Simulation summary

Task: estimate the r2SCAN meta-GGA result for MnFeBeSi [I-4m2].
Answer: maximum on-site magnetic moment 2.38 μB, μ_0M_s 0.72 T, absolute spin polarisation at the Fermi level 62 % and E(lowest non-FM order) − E(FM) 31 meV per magnetic atom

Q: What does r²SCANh give for hexagonal BaInO₂Cl [P6̄m2]?
A: The calculated electronic band gap is 3.21 eV.

Task: estimate the r²SCAN+rVV10 result for orthorhombic AgBaLaTe₃ [Cmcm].
Answer: G 15 GPa and elastic modulus 39 GPa

Task: estimate the r2SCAN meta-GGA result for monoclinic Mn₂NF [Cm].
Answer: calculated density 4.81 g/cm^3, cohesion energy 4.32 eV atom⁻¹ and density of states at the Fermi level 0.034 per eV per atom

Q: What does r²SCAN+rVV10 give for rhombohedral KAl(CO₃)₂ [R3̄]?
A: The bulk modulus B is 73 GPa.

Task: estimate the r²SCAN+rVV10 result for monoclinic Ba₃Zr₃O₆N₂ [C2/m].
Answer: net magnetic moment μ 0.00 Bohr magnetons per atom

Task: estimate the the Bethe-Salpeter equation (on r²SCAN's bands) result for LiPbOCl [C2/m].
Answer: Bethe-Salpeter binding energy Eb of the first singlet exciton 0.570 eV, energy separation from S1 to the first bright excitonic state 369 meV and energy of the lowest singlet exciton relative to the lowest triplet 299.5 meV

Task: estimate the HSE06 hybrid DFT result for tetragonal Tl₅S₂Cl [I4/mcm].
Answer: calculated minimum direct band gap 0.54 eV

Task: estimate the HSE06 hybrid DFT result for RbReO4 [I41/a].
Answer: calculated electronic band gap 5.80 eV

Q: What does PBEsol, Reuss's bound at 300 K give for tetragonal VRh₂Al₂ [P4mm]?
A: The bulk modulus in the Reuss approximation at 300 K calculated with the PBEsol functional is 200.1 GPa.

Q: What does r2SCAN meta-GGA give for CsHgF [P4/nmm]?
A: The E_form is -1.83 eV atom⁻¹.

Experimentally, GdNi2B2C (I4/mmm) has a saturation moment per atom of 1.2 μB (single crystal, in a saturating field, 1.5 K, extraction magnetometry).
Q: What does r2SCAN meta-GGA give for GdNi2B2C [I4/mmm]?
A: The maximum on-site magnetic moment is 6.93 μB, the μ_0M_s is 1.30 T, the absolute spin polarisation at the Fermi level is 6 % and the E(lowest non-FM order) − E(FM) is 0.0 meV per magnetic atom.

Task: estimate the r2SCAN meta-GGA result for hexagonal Ti₃Ni₃SiP₂ [P6̄2m].
Answer: bulk modulus B 197 GPa

Task: estimate the HSE06 hybrid DFT result for monoclinic La₂LuScO₆ [P2₁/c].
Answer: E_form -3.63 eV atom⁻¹

Q: What does DFT (PBE) give for orthorhombic RhSn₄ [Pmmn]?
A: The E_form is -0.20 eV atom⁻¹.

Q: What does r²SCAN+U give for Ni5Pt2O10 [C2/m]?
A: The mean atomic volume is 10.9 Å3/atom.